First-principles data

B3N2Sb in P-4m2, no. 115 by DFT-HSE06 → volume 9.4 Å^3/atom
NaBrF2 in P63/mmc, no. 194, under 8 GPa pressure by DFT-r2SCAN → volume 15.2 Å^3/atom
rock salt gallium nitride, +4.5% biaxial strain parallel to (110) by PET-OMat-S (machine-learned potential) → volume 10.5 Å^3/atom; vs experiment: unstrained GaN (P63mc): volume 11.52 Å³/atom (diffraction)
Ga2SiTe in I-42d, no. 122, uniaxial strain ∥ [001]: -2% by DFT-r2SCAN → volume 25.6 Å^3/atom
magnesium indium nitride Mg6In2N in P4/mmm, no. 123 by DFT-PBEsol → volume 19.0 Å^3/atom
Sr2AlAsO6 in Fm-3m, no. 225 by DFT (LDA) → volume 10.6 Å^3/atom
TiNbGeC in P63mc, no. 186 by r²SCAN+SOC → volume 13.8 Å^3/atom
WGe2 in I4/mmm by DFT-r2SCAN → volume 15.1 Å^3/atom
Sc2InY3N6 in P-3m1 by DFT-PBEsol → volume 13.0 Å^3/atom
Zn-Y-Pd compound ZnYPd2 in P4/mmm, no. 123 by DFT-HSE06 → volume 17.9 Å^3/atom
HgIn2TeSe3 in Cm, no. 8 by r²SCAN+D3(BJ) → volume 30.5 Å^3/atom
hafnium gallium nitride Hf2GaN in P63/mmc, no. 194, uniaxial strain ∥ [1-100]: +1% by GAM → volume 15.7 Å^3/atom
Ag4PbSiS6 in Cm, no. 8 by DFT-HSE06 → volume 23.7 Å^3/atom
InSb (indium antimonide), uniaxial strain ∥ [110]: +3.6% by HISS+SOC → volume 34.8 Å^3/atom; vs experiment: unstrained InSb (F-43m): volume 33.85 Å³/atom (diffraction)
indium gallium aluminum arsenide InGa2AlAs4 in I-4, no. 82 by DFT-HSE06 → volume 24.2 Å^3/atom
rubidium potassium silver phosphide RbKAgP in P21/m, no. 11 by DFT (LDA) → volume 27.3 Å^3/atom
rhodium nickel phosphide RhNiP in F-43m, no. 216 by SOGGA → volume 12.6 Å^3/atom
Ti-V-Co-Sn compound TiV2Co6Sn3 in Immm, no. 71 by PET-OMat-S (machine-learned potential) → volume 13.8 Å^3/atom
In4BAs2PSb2 in Cm by vdW-DF2 → volume 30.2 Å^3/atom
Ca-Zn-Ga compound CaZnGa in P63/mmc, no. 194, under 0.5 GPa pressure by PBEsol+D3(BJ) → volume 19.2 Å^3/atom
platinum lead fluoride PtPbF6 in R-3, no. 148 by DFT-PBEsol → volume 16.3 Å^3/atom
Ti-Ru-Ir-Al compound TiRuIrAl in F-43m, no. 216 by DFT-PBEsol → volume 13.7 Å^3/atom
scheelite strontium tungstate in I41/a, no. 88 by DFT (LDA) → volume 13.8 Å^3/atom
LaSc3S4 in Pm-3m, -0.75% biaxial strain in the (001) plane by MACE-MPA-0 (machine-learned potential) → volume 20.0 Å^3/atom